Calculated properties

| compound | symmetry | system | functional | remark | result | measured |
|---|---|---|---|---|---|---|
| Hf2Rh2GaAl | P-6m2 | - | PBEsol | - | elastic modulus C33 160.4 GPa; elastic modulus C44 35.28 GPa; νH 0.359; speed of sound (longitudinal, polycrystalline) 4.443 km/s; isotropic aggregate VS 2.086 km/s; θD from elastic constants 277.3 K | - |
| monoclinic MnNi10 | #12 | +2.4% uniaxial strain along [010] | vdW-DF2 | - | mean density of states in a window of roughly ±0.4 eV centred on EF 1.468 states/eV per atom; spin polarisation near the Fermi level -30.92 %; maximum local spin moment 2.945 μB | - |
| hexagonal Cr4GeC2As | #187 | - | PBEsol | doubtful: the cells may be in different spin or electronic states, so their differences needn't come from the stated change | maximum local spin moment 0.448 μB | - |
| α-elemental iron | - | spins up-up-down | PBEsol+SOC | - | mean density of states in a window of roughly ±0.4 eV centred on EF 1.282 states/eV per atom; maximum local spin moment 2.015 μB; maximum absolute m_orb over all atomic sites 0.057 μB; total energy with respect to the ferromagnetically initialised state 121.1 meV per Fe atom | Fe (bcc, Im-3m): ordered moment = 2.2 μB (for Fe, 0 K, neutron diffraction) |
| rhombohedral La4CuAg2Ga | #166 | - | SevenNet-l3i5 (machine-learned potential) | - | isotropic shear modulus μ (Hill approximation) 13.43 GPa; Hill Young's modulus EH 36.81 GPa; elastic modulus C11 66.86 GPa; elastic modulus C12 40.64 GPa; elastic modulus C13 35.44 GPa; elastic modulus C33 69.18 GPa | - |
| tetragonal Ti2RuNi2Pt5 | #123 | - | PBEsol | - | ΔEf -0.42 eV per atom | - |
| orthorhombic SrIr2B2 | #70 | +4.5% biaxial strain in the (001) plane, other dimensions held | OFR2 | - | mean density of states in a window of roughly ±0.2 eV centred on EF 0.217 states/eV per atom | - |
| tetragonal Mg3Lu4Al | #123 | - | LDA | - | calculated bandgap energy 0.00 eV | - |
| ScMnPd6 | P4/mmm | - | PBEsol | - | calculated density 10.34 g/cm3; average nearest-neighbor distance ⟨dNN⟩ 2.733 angstrom; lattice constant a 3.904 angstrom; unit-cell parameter c 7.781 angstrom; avg. NN distance at the Sc site (12 neighbors) 2.779 angstrom | - |
| trigonal MgCd5S5Se | #156 | - | PBEsol | - | effective mass of electrons 0.12 m0 | - |
| trigonal Ga3Al3As2Sb4 | #156 | - | r2SCAN | - | ΔEf -0.27 eV per atom | - |
| rhombohedral AuSnBi | #166 | - | BEEF-vdW | - | ΔEf 0.03 eV per atom | - |
| tetragonal Hg2GeTe4 | #121 | - | GW (G0W0 from r2SCAN) | - | onset of the high-absorption region (α ≥ 10/μm) 1.919 eV; R at 589 nm 39.19 %; index of refraction n for 589 nm light 4.093; optical constant k at λ = 589 nm 0.993; index of refraction n for 193 nm light 1.685; optical constant k at λ = 193 nm 1.780 | - |
| monoclinic RhSnTe | #14 | +3% biaxial strain in the (010) plane | r2SCAN | - | mean atomic volume 23.6 A^3/atom | - |
| trigonal Ba2NiZn3Si2 | #156 | - | PBEsol | - | bulk modulus K 55 GPa | - |
| trigonal Ni5AgIn9 | #157 | -1% biaxial strain in the (0001) plane | PBEsol | doubtful | total energy per atom referenced to zero strain 2.306 meV/atom | - |
| Hf | Im-3m | - | HSE06 | - | mean atomic volume 22.7 A^3/atom | Hf (P63/mmc): volume = 22.38 Å³/atom (diffraction) |
| V7W5 | Cmmm | on the lattice of Ta7W5 | r2SCAN | - | mean density of states in a window of roughly ±0.4 eV centred on EF 1.291 states/eV per atom | - |
| rhombohedral SbB4P5 | #160 | - | r2SCAN | - | ΔEf -0.24 eV per atom | - |
| tetragonal BeSc2SiN4 | #121 | - | PBEsol | - | mean atomic volume 11.3 A^3/atom | - |
| tetragonal BaZnBi2 | #139 | - | PBEsol | - | ΔEf -0.52 eV per atom | - |
| Fe4MnGa5 | P4/mmm | - | PBEsol+DMFT | - | calculated bandgap energy 0.00 eV | - |
| monoclinic BaSb3 | #14 | - | r2SCAN | - | shortest Ba nearest-neighbour distance 3.627 angstrom; longest Ba bond length in the first coordination shell 3.903 angstrom | - |
| Ge2HCl5 | P21/c | - | HSE06+D3 | - | calculated bandgap energy 5.15 eV | - |